In experiments on TaS2 (P63/mmc), the highest zone-centre phonon is 400 cm⁻¹ (2H, Raman spectroscopy). Within rVV10, 2H-TaS$_{2}$ (remark: without LO-TO splitting) is found to have a highest optical phonon frequency at Γ of 384 1/cm.
LuGaTe3 (Cmc21) was studied in PET-OMat-S+D3(BJ) (machine-learned potential) (remark: without LO-TO splitting), where its highest optical phonon frequency at Γ equals 216 1/cm.
Within r²SCAN, LiNbO3-type ZnSnO$_{3}$ (No. 161) (uniaxial strain ∥ [0001]: +0.75%) (remark: without LO-TO splitting) is found to have a highest optical phonon frequency at Γ of 697 1/cm.
Within r²SCAN, rhombohedral Mg$_{3}$ZnSi$_{2}$O$_{8}$ (No. 166) (same cell size and shape as Mg$_{3}$ZnGe$_{2}$O$_{8}$) (remark: without LO-TO splitting) is found to have a highest optical phonon frequency at Γ of 774 1/cm.
Within SevenNet-0 (machine-learned potential), LaAlGa2O6 (R-3) (remark: without LO-TO splitting) is found to have a highest optical phonon frequency at Γ of 616 1/cm.
In experiments on SiO2 (rutile (stishovite), P42/mnm), the highest zone-centre phonon is 967 cm⁻¹ (Raman scattering). orthorhombic tridymite (SiO$_{2}$) (No. 20) was studied in GGA-PBEsol (remark: without LO-TO splitting), where its highest optical phonon frequency at Γ equals 1233 1/cm.
trigonal BaBiAsO$_{6}$ (No. 149) was studied in LDA (remark: without LO-TO splitting), where its highest optical phonon frequency at Γ equals 652 1/cm.
Measurements on MgS (Fm-3m) find a highest zone-centre phonon of 240 cm⁻¹ (infrared spectroscopy). MgS (R3m) was studied in GGA-PBEsol (remark: without LO-TO splitting), where its highest optical phonon frequency at Γ equals 371 1/cm.
tetragonal BaFeRhP$_{2}$ (No. 119) (ε = +1% along [001], all other strain components zero) was studied in r²SCAN (remark: without LO-TO splitting), where its highest optical phonon frequency at Γ equals 398 1/cm.
Within rVV10, trigonal TiMo$_{3}$S$_{6}$Te$_{2}$ (No. 156) (same cell size and shape as ZrMo$_{3}$S$_{6}$Te$_{2}$) (remark: without LO-TO splitting) is found to have a highest optical phonon frequency at Γ of 404 1/cm.
Within HSE, Ti2NbC (C2/m) (remark: without LO-TO splitting) is found to have a highest optical phonon frequency at Γ of 666 1/cm.
Within rVV10, GeAs2Te4 (R-3m) (+2.4% biaxial strain in the (0001) plane) (remark: without LO-TO splitting) is found to have a highest optical phonon frequency at Γ of 169 1/cm.
monoclinic HfZrTi$_{2}$Ni$_{4}$Ge$_{4}$ (No. 6) (applied [010]–[001] shear of +2.25%) was studied in r²SCAN (remark: without LO-TO splitting), where its highest optical phonon frequency at Γ equals 294 1/cm.
rhombohedral Er$_{2}$SbSe (No. 166) was studied in PET-OMat-S (machine-learned potential) (remark: without LO-TO splitting), where its highest optical phonon frequency at Γ equals 160 1/cm.
Within GGA-PBEsol, orthorhombic Ba$_{2}$CdBi$_{2}$ (No. 36) (remark: without LO-TO splitting) is found to have a highest optical phonon frequency at Γ of 119 1/cm.
NiAs-type MgTe (P63/mmc) (+1.5% shear strain between [1-100] and [11-20]) was studied in r²SCAN+D3(BJ)-ATM (remark: without LO-TO splitting), where its highest optical phonon frequency at Γ equals 313 1/cm.
Experiment gives unstrained CaO (Fm-3m) a highest zone-centre phonon of 311 cm⁻¹. CaO (P63/mmc) (+0.75% biaxial strain in the (0001) plane) was studied in r²SCAN (remark: without LO-TO splitting), where its highest optical phonon frequency at Γ equals 529 1/cm.
cubic LaNi$_{4}$Ag (No. 216) was studied in GGA-PBEsol (remark: without LO-TO splitting), where its highest optical phonon frequency at Γ equals 279 1/cm.
HfCuAl2 (P4/mmm) was studied in GGA-PBEsol (remark: without LO-TO splitting), where its highest optical phonon frequency at Γ equals 349 1/cm.
Within r²SCAN, cubic ScMoFe$_{4}$ (No. 216) (remark: doubtful; without LO-TO splitting) is found to have a highest optical phonon frequency at Γ of 383 1/cm.
cubic Ba$_{3}$MgO (No. 221) (biaxially strained by +2% in the (001) plane, cell otherwise fixed) was studied in HSE (remark: without LO-TO splitting), where its highest optical phonon frequency at Γ equals 141 1/cm.
orthorhombic LaIBr$_{2}$ (No. 36) (uniaxial strain ∥ [100]: +2%) was studied in optB88-vdW (remark: without LO-TO splitting), where its highest optical phonon frequency at Γ equals 157 1/cm.
LaGaSe2 (P21) (+2% biaxial strain in the (001) plane) was studied in MACE-MPA-0 (machine-learned potential) (remark: without LO-TO splitting), where its highest optical phonon frequency at Γ equals 182 1/cm.
Within HSE, tetragonal Ta$_{2}$NbPt (No. 123) (remark: without LO-TO splitting) is found to have a highest optical phonon frequency at Γ of 228 1/cm.
Within r²SCAN, Bi2O2Te (I4/mmm) (+3% uniaxial strain along [001]) (remark: without LO-TO splitting) is found to have a highest optical phonon frequency at Γ of 396 1/cm.
triclinic MgCdSn$_{2}$P$_{2}$As$_{2}$ (No. 1) (uniaxial strain ∥ [100]: -1.5%) was studied in HSEsol (remark: without LO-TO splitting), where its highest optical phonon frequency at Γ equals 366 1/cm.
trigonal SrIr$_{2}$O$_{6}$ (No. 162) (applied [11$\bar{2}$0]–[1$\bar{1}$00] shear of +1.8%) was studied in SevenNet-0 (machine-learned potential) (remark: without LO-TO splitting), where its highest optical phonon frequency at Γ equals 557 1/cm.
Experiment gives unstrained ZrS2 (P-3m1) a highest zone-centre phonon of 335 cm⁻¹ (Raman at room temperature). ZrS2 (P63mc) (-1.5% biaxial strain in the (0001) plane) was studied in rev-vdW-DF2 (remark: without LO-TO splitting), where its highest optical phonon frequency at Γ equals 351 1/cm.
Within r²SCAN, orthorhombic La$_{3}$As$_{2}$Se (No. 71) (same cell size and shape as La$_{3}$As$_{2}$S) (remark: without LO-TO splitting) is found to have a highest optical phonon frequency at Γ of 177 1/cm.
NbCu5 (F-43m) was studied in MACE-MPA-0 (machine-learned potential) (remark: without LO-TO splitting), where its highest optical phonon frequency at Γ equals 345 1/cm.
Within LDA, tetragonal SrAgO$_{2}$ (No. 123) (remark: without LO-TO splitting) is found to have a highest optical phonon frequency at Γ of 597 1/cm.
Within r²SCAN, monoclinic Y$_{5}$InN$_{6}$ (No. 10) ((010)-plane biaxial strain: +2.4%) (remark: without LO-TO splitting) is found to have a highest optical phonon frequency at Γ of 558 1/cm.